First-principles data

formula & space group & system & theory & remark & highest zone-center phonon frequency [cm-1] & expt. \\
\hline
rhombohedral Mg-Pt-Pd compound Mg3PtPd8 & R-3m & - & PET-OMAD-S (machine-learned potential) & without LO-TO splitting & 323 & - \\
Ti2Ag3Al3 & Pmmm & - & MACE-MPA-0 (machine-learned potential) & without LO-TO splitting & 296 & - \\
orthorhombic W-Mo-Ir-Cu compound WMoIrCu & Pmm2 & - & PET-OMat-S (machine-learned potential) & without LO-TO splitting & 233 & - \\
orthorhombic B1 C1 Co1 Sc1 & Pmc2_1 & - & MACE-MPA-0 (machine-learned potential) & without LO-TO splitting & 1091 & - \\
monoclinic Al5 As2 Sb3 & C2 & - & MACE-MPA-0+D3(BJ) (machine-learned potential) & without LO-TO splitting & 327 & - \\
monoclinic C1 In1 S1 Sc1 & P2/m & - & PET-MAD-S 1.6 (machine-learned potential) & without LO-TO splitting & 601 & - \\
hexagonal palladium sulfide & P6_3/mmc & -1% biaxial strain parallel to (0001) & DFT-LDA & without LO-TO splitting & 246 & unstrained PdS (tetragonal PdS, P42/m): highest zone-centre phonon = 400.1 cm⁻¹ (ceramic, 10 K, Raman scattering) \\
orthorhombic Co-Ru-Ni-Ag compound Co2Ru2NiAg & Amm2 & - & SevenNet-0 (machine-learned potential) & without LO-TO splitting & 257 & - \\